DFT results

Calculations on rhombohedral BiSbTe3 (R3m, #160) with HSE06 yield a calculated widest gap near the Fermi level of 0.551 eV and a calculated gap between filled and empty levels of 0.551 eV.

With PBE0, we obtain for a neutral In vacancy (site 1 of 2) in ScIn2GaN4 (P3m1) (32-atom cell) (remark: doubtful) a calculated widest gap near the Fermi level of 0.983 eV.

When undoped BN (phase not stated) is measured, the band gap is 6.4 eV (300 K, indirect). With PBE0@PBE, we obtain for Si at the N position (Si_N) in orthorhombic boron nitride (BN) (Cmc21, #36) (+1% biaxial strain in the (11-20) plane, 1/16 doping) a calculated widest gap near the Fermi level of 3.124 eV, a calculated gap between filled and empty levels of 1.746 eV, a net spin moment of the cell of 1 μB and a largest spin moment on one atom of 0.196 μB.

With vdW-DF-cx, we obtain for orthorhombic lithium orthotitanate (Li4TiO4) (Cmcm, #63) a calculated widest gap near the Fermi level of 4.636 eV and a calculated gap between filled and empty levels of 4.636 eV.

Calculations on tetragonal AlIn2As3 (I-4m2, #119) with HSE06@PBE yield a calculated widest gap near the Fermi level of 0.683 eV and a calculated gap between filled and empty levels of 0.683 eV.

In the lab, undoped Ta2O5 (phase not stated) shows a band gap of 3.9 eV. Calculations on P substituting for O (site 3 of 3) in Ta2O5 (Cmmm) (5% P) with PBE yield a calculated widest gap near the Fermi level of 0.571 eV and a calculated gap between filled and empty levels of 0.571 eV.

Calculations on orthorhombic HgCdSTe (Pmm2, #25) (biaxially strained by +2% in the (001) plane (tetragonal {001})) with HSE06+D3(BJ) yield a calculated widest gap near the Fermi level of 0.524 eV and a calculated gap between filled and empty levels of 0.524 eV.

Calculations on Si2GeN4 (P21/m) with PBE0@PBE yield a calculated widest gap near the Fermi level of 5.964 eV and a calculated gap between filled and empty levels of 5.964 eV.

Measurements on Mo0.5W0.5Se2 (monolayer, P63/mmc) find an optical gap of 1.57 eV (monolayer, 300 K, photoluminescence). With GFN1-xTB (tight binding), we obtain for hexagonal WMoSe4 (P-6m2, #187) a calculated widest gap near the Fermi level of 1.105 eV and a calculated gap between filled and empty levels of 1.105 eV.

Calculations on monoclinic Ga4CaO7 (C2/c, #15) with PBE0@PBE yield a calculated widest gap near the Fermi level of 4.930 eV and a calculated gap between filled and empty levels of 4.930 eV.

As measured, Al0.2In0.8P (P63mc) has a band gap of 1.8 eV (nanostructure, 300 K, broad cathodoluminescence peak assigned to the shell). With HSE06, we obtain for monoclinic AlIn4P5 (Cm, #8) a calculated widest gap near the Fermi level of 1.622 eV and a calculated gap between filled and empty levels of 1.622 eV.

Measurements on undoped FeSe2 (Pnnm) find a band gap of 0.9 eV. With PBE, we obtain for Ir substituting for Fe in marcasite-type FeSe2 (Pnnm) (1 in 8) (remark: doubtful) a calculated widest gap near the Fermi level of 0.296 eV.

With HSE06, we obtain for tetragonal lead titanate a calculated widest gap near the Fermi level of 2.907 eV and a calculated gap between filled and empty levels of 2.907 eV.

As measured, unstrained MnO (Fm-3m) has a band gap of 3.6 eV (298 K). As measured, unstrained MnO (NaCl type, rhombohedrally distorted, R-3m) has an ordered moment of 4.7 μB (for Mn). With HSEsol, we obtain for rhombohedral manganese(II) oxide (MnO) (R-3m, #166) ((0001) biaxial strain, ε_∥ = +4.5%) a calculated widest gap near the Fermi level of 2.569 eV, a calculated gap between filled and empty levels of 2.569 eV and a largest spin moment on one atom of 4.284 μB.

In the lab, undoped Mg2Ge (cubic, Fm-3m) shows a band gap of 0.55 eV. Calculations on Sb substituting for Ge in antifluorite Mg2Ge (Fm-3m) (1 in 8) with r2SCAN yield a calculated widest gap near the Fermi level of 0.333 eV and a calculated gap between filled and empty levels of 0.000 eV.

With PBEsol, we obtain for Cl at the O position (Cl_O) (site 1 of 5) in monoclinic In2GeSiO7 (Cm, #8) (1 out of 21) a calculated widest gap near the Fermi level of 1.969 eV and a calculated gap between filled and empty levels of 0.000 eV.